Simulation summary

According to r2SCAN+D3(BJ), VW3S3Se5 (space group P3m1, trigonal) has a mean atomic volume of 19.4 Å³/atom.
According to r²SCAN, Ti6Al2O (space group P-3m1, trigonal) (at 6 GPa) has a theoretical energy band gap of 0.00 eV.
At the TASK level, 1T-HfS2 (space group P-3m1, trigonal) (-1% uniaxial strain along [0001]) shows an average electron effective mass of 0.63 m0.
At the HSE06+D3 level, C7H7BrN2S (space group P-1, triclinic) (at 1 GPa) shows a cell parameter a of 5.218 Å, a unit-cell edge length b of 8.443 Å, a unit-cell parameter c of 9.311 Å, a D_calc of 1.922 g/cc, a mean nearest-neighbour distance of 1.189 Å and a min. Br–1NN distance of 1.885 Å. When C7H7BrN2S (P-1) is measured, a = 5.531, b = 8.532, c = 9.425 Å (single crystal, 100 K, single-crystal X-ray diffraction, on the paper's own axes).
At the HSE06 level, GaInPAs (space group I-4m2, tetragonal) shows a theoretical energy band gap of 0.99 eV.
According to r2SCAN+D3(BJ)+SOC, ullmannite-type IrBiS (-3.6% uniaxial strain along [001], other dimensions held) has an E_strain of 23.55 meV/atom and a tension-positive uniaxial stress of -11.17 GPa.
According to GGA-PBEsol, CsBiF4 (space group C2) has a formation energy per atom of -2.55 eV per atom.
According to r2SCAN+D3(BJ), SnH2Br2 (space group C2/c) has a D_calc of 4.038 g/cc, a mean nearest-neighbour distance of 2.025 Å, a cell parameter a of 14.10 Å, a unit-cell edge length b of 4.395 Å, a unit-cell parameter c of 14.89 Å and an angle between the a and c axes of the conventional cell of 90.02 °.